First-principles data

crystal, space group, system, experimental value, theory, result
Mn13Ge2 (manganese germanide), #2, -, -, r2SCAN, net magnetic moment μ 0.00 μB/atom
Mo4N3, Imm2, -, -, r2SCAN, ΔHf -0.46 eV per atom
Co2GeP, #14, -, -, r2SCAN, net magnetic moment μ 0.00 μB/atom
γ-CuI, -, (100) surface plane, -, r2SCAN, γ_surf 0.14 J/m2
Sr4Ge3O10, #64, -, -, r2SCANh, net magnetic moment μ 0.00 μB/atom
Ga2Ag2Te3Se, #5, -, -, "r2SCAN+rVV10, harmonic", "r2SCAN-calculated lowest optical vibrational frequency at Γ (minus sign for imaginary modes) 24 cm⁻¹; highest optical phonon frequency at the Gamma point calculated with r2SCAN without LO/TO splitting 225 cm⁻¹; r2SCAN frequency of the softest cell-doubling mode (imaginary shown as negative) 24 cm⁻¹; largest-magnitude imaginary frequency in the r2SCAN phonon spectrum (shown as negative, 0 if none) 0 cm⁻¹; highest lattice vibrational frequency from the r2SCAN meta-GGA 242 cm⁻¹; r²SCAN mean phonon frequency 122 cm⁻¹"
YScO2(O2), Cm, -, -, r2SCAN, ΔHf -3.15 eV per atom
Cs2VF6 (cesium vanadium fluoride), #63, -, -, r2SCAN+U, B0 27 GPa
NbVB4, P6/mmm, -, -, r2SCAN, shear modulus 234 GPa; tensile modulus 555 GPa
melilite-type Be2Gd2GeO7, -, -, volume 11.29 Å³/atom (diffraction), r2SCAN, V/N 11.2 Å³ per atom
CdO, Fm-3m, -, -, AFQMC on cohesion (against r2SCAN), AFQMC correction to the cohesive energy 0.01 eV per atom
CoTi2O5 (cobalt titanium oxide), #63, -, -, the RPA on the spins' coupling (on r2SCAN+U's orbitals), RPA energy difference ΔE = E(AFM) − E(FM) -12 meV per magnetic atom; RPA superexchange coupling across one anion -5.8 meV